Calculated properties

With HSE06@PBE, we obtain for Ge2MgN4Sn (Cm) a calculated energy gap of 1.60 eV.

With AM05, we obtain for CuPt (P4/mmm) (1:1 superlattice) a calculated energy gap of 0.00 eV.

With DFT (r2SCAN), we obtain for a sheet of InTe (two layers, turned 180°, Te over In) (remark: doubtful: it includes the strain energy of another functional's geometry) a binding energy per unit area between the two layers of 0.023 J/m^2.

With PET-MAD-S 1.6 (machine-learned potential), we obtain for zinc-blende gallium arsenide an isotropic shear modulus μ (Hill approximation) of 40.77 GPa, an aggregate Young's modulus Y (VRH) of 100.5 GPa, an elastic tensor component C11 of 100.6 GPa, an elastic tensor component C12 of 43.87 GPa, an elastic tensor component C44 of 52.00 GPa and a ν_VRH of 0.233. When it is measured, the shear modulus is 48.7 GPa, the Young's modulus is 123 GPa, the C11 is 118.1 GPa (zincblende, single crystal, pure), the C12 is 53.4 GPa (zincblende), the C44 is 59.4 GPa (zinc blende, 300 K) and the Poisson's ratio is 0.23.

With PBE+D3(BJ), we obtain for a 2D sheet of Sb2Te3 (antimony(III) telluride) (two monolayers stacked with a 180° twist, tellurium above antimony) (remark: doubtful) an electron affinity of 4.21 eV.

Calculations on In3AlAs4 (Amm2) with MACE-MPA-0+D3(BJ) (machine-learned potential) yield a mean atomic volume of 27.0 Å³ per atom.

With DFT (PBE), we obtain for HfO8SiSnZr (Pmm2) (2:2 superlattice) an electron effective mass m* of 0.62 mₑ.

Calculations on BiPSc2 (R-3m) with PET-OMat-S (machine-learned potential) yield an isotropic shear modulus μ (Hill approximation) of 23.70 GPa, an aggregate Young's modulus Y (VRH) of 64.22 GPa, an elastic tensor component C11 of 101.0 GPa, an elastic tensor component C12 of 57.18 GPa, an elastic tensor component C13 of 61.64 GPa and an elastic tensor component C33 of 101.5 GPa.

Calculations on GaInN3Sc (Pm) (1:1 superlattice) with DFT (PBEsol) yield a Ga–neighbour distance averaged over the 4 closest atoms of 1.994 Å and a Sc–neighbour distance averaged over the 4 closest atoms of 2.091 Å.

With HSEsol, we obtain for a 2D sheet of ZrS2 (zirconium disulfide) (2L, θ = 180°, S aligned over a deeper S atom) an electron affinity of 5.16 eV.

Calculations on LaYO3 (P3m1) (3 + 3 superlattice) with DFT (PBEsol) (remark: doubtful) yield a directionally averaged hole effective mass (harmonic mean) of 3.384 mₑ.

Calculations on CoFePd (P3m1) with DFT (PBE) yield a density of states within about 0.4 eV of the Fermi energy of 1.121 states/eV per atom, a spin polarization ratio near the Fermi energy of -64.55 % and a largest local spin magnetic moment μ_spin of 2.749 Bohr magnetons.

With DFT-LDA, we obtain for MoS4W (P-6m2) a mean atomic volume of 17.0 Å³ per atom.

Calculations on a 2D sheet of PtTe (parallel-stacked bilayer, Te on top of Te) with DFT (r2SCAN) yield a density of states within about 0.2 eV of the Fermi energy of 0.528 states/eV per atom.

With PW91, we obtain for cubic perovskite cesium cadmium fluoride (remark: doubtful: it includes the strain energy of another functional's geometry) a formation energy of -2.46 eV/atom.

Calculations on a 2D sheet of NbS2 (niobium disulfide) (two monolayers stacked with a 180° twist, sulfur above niobium) with rVV10 yield a lattice constant a of 3.412 Å, an average nearest-neighbour interatomic distance of 2.505 Å, a thickness between the outermost atoms of 9.120 Å and a centre-to-centre interlayer spacing of 6.024 Å.

With PBE+D3(BJ), we obtain for a 2D sheet of SSeW (bilayer, parallel stacking, S over W) (remark: doubtful) an electron affinity of 3.27 eV.

With DFT (PBE), we obtain for In2AlGaO6 (R3) (1 + 1 superlattice) a mean atomic volume of 11.0 Å³ per atom.

Calculations on ZnCdSeTe (P-4m2) (2 + 2 superlattice) with mBJ yield a calculated energy gap of 1.88 eV.

Calculations on BiK2La2Sb (Pmm2) (2:2 superlattice) with MACE-MPA-0 (machine-learned potential) yield a bulk elastic modulus of 31 GPa.

With DFT (PBEsol), we obtain for Ge2NiPtZr2 (P-4m2) (2:2 superlattice) a D_calc of 9.003 g/cm^3, an average nearest-neighbour interatomic distance of 2.574 Å, a lattice constant a of 4.215 Å, a cell length c of 12.07 Å, a Pt–neighbour distance averaged over the 8 closest atoms of 2.637 Å and a Ni–neighbour distance averaged over the 8 closest atoms of 2.549 Å.

With DFT (PBEsol), we obtain for cubic cesium cadmium chloride a mean atomic volume of 28.3 Å³ per atom. Experimentally, it has a volume of 28.12 Å³/atom (diffraction).

With DFT (r2SCAN), we obtain for BaO6SnSrZr (Pmm2) (2:2 superlattice) a calculated energy gap of 2.93 eV.

Calculations on C2HfZr (C2/m) with DFT (PBEsol) yield a density of states within about 0.4 eV of the Fermi energy of 0.156 states/eV per atom.